Calculated properties

compound & space group & method & remark & result & observed \\
\hline
AuRuTi$_4$ & No. 123 & PET-OMat-S (machine-learned potential) & - & isotropic shear modulus μ (Hill approximation) 60.32 GPa; Young's modulus E in the Hill approximation 158.1 GPa; stiffness matrix element C11 241.6 GPa; stiffness matrix element C12 77.93 GPa; stiffness matrix element C13 115.2 GPa; stiffness matrix element C33 161.6 GPa & - \\
NbPd & P4/nmm & PET-MAD-S 1.6 (machine-learned potential) & - & isotropic shear modulus μ (Hill approximation) 32.87 GPa; Young's modulus E in the Hill approximation 92.90 GPa; stiffness matrix element C11 207.2 GPa; stiffness matrix element C12 204.1 GPa; stiffness matrix element C13 135.4 GPa; stiffness matrix element C33 242.6 GPa & - \\
Ga$_2$O$_3$ & No. 194 & BEEF-vdW & - & isotropic shear modulus μ (Hill approximation) 61.06 GPa; Young's modulus E in the Hill approximation 164.3 GPa; stiffness matrix element C11 267.0 GPa; stiffness matrix element C12 207.0 GPa; stiffness matrix element C13 91.37 GPa & Ga2O3 (C2/m): shear modulus = 79.9 GPa (single crystal, resonant ultrasound spectroscopy); Ga2O3 (β, C2/m): Young's modulus = 228 GPa (Voigt average from measured single-crystal stiffnesses) \\
Ti3Pd3Ge2Si & Imm2 & SevenNet-l3i5 (machine-learned potential) & - & isotropic shear modulus μ (Hill approximation) 36.74 GPa; Young's modulus E in the Hill approximation 100.9 GPa; ν$_H$ 0.373; longitudinal acoustic velocity (polycrystalline average) 5.195 km s⁻¹; transverse elastic wave velocity in the polycrystal 2.340 km s⁻¹; Debye characteristic temperature from elastic data 302.6 K & - \\
Cd$_2$Hg$_2$STe$_3$ & No. 1 & GGA-PBEsol & doubtful: it relaxed to a cell whose proportions differ from the given one's by over 8% & isotropic shear modulus μ (Hill approximation) 14.03 GPa; Young's modulus E in the Hill approximation 38.15 GPa; ν$_H$ 0.359; longitudinal acoustic velocity (polycrystalline average) 3.071 km s⁻¹; transverse elastic wave velocity in the polycrystal 1.439 km s⁻¹; Debye characteristic temperature from elastic data 152.1 K & - \\
SnTe & No. 194 & PET-MAD-S 1.6 (machine-learned potential) & - & isotropic shear modulus μ (Hill approximation) 19.07 GPa; Young's modulus E in the Hill approximation 48.95 GPa; stiffness matrix element C11 50.82 GPa; stiffness matrix element C12 28.19 GPa; stiffness matrix element C13 29.08 GPa; stiffness matrix element C33 67.98 GPa & SnTe (Fm-3m): shear modulus = 19.7 GPa (ultrasonic pulse echo), Young's modulus = 51.2 GPa (ultrasonic pulse echo) \\
VFePd4 & Cmmm & MACE-MPA-0 (machine-learned potential) & - & isotropic shear modulus μ (Hill approximation) 73.40 GPa; Young's modulus E in the Hill approximation 191.1 GPa; largest normal-mode wavenumber at the simulation cell's Brillouin-zone center 241.4 cm^-1; ν$_H$ 0.301; longitudinal acoustic velocity (polycrystalline average) 5.030 km s⁻¹; transverse elastic wave velocity in the polycrystal 2.681 km s⁻¹ & - \\
Al7PSb6 & I-4m2 & PET-OMat-S (machine-learned potential) & - & isotropic shear modulus μ (Hill approximation) 28.95 GPa; Young's modulus E in the Hill approximation 73.24 GPa; stiffness matrix element C11 96.47 GPa; stiffness matrix element C12 21.40 GPa; stiffness matrix element C13 39.07 GPa; stiffness matrix element C33 75.48 GPa & - \\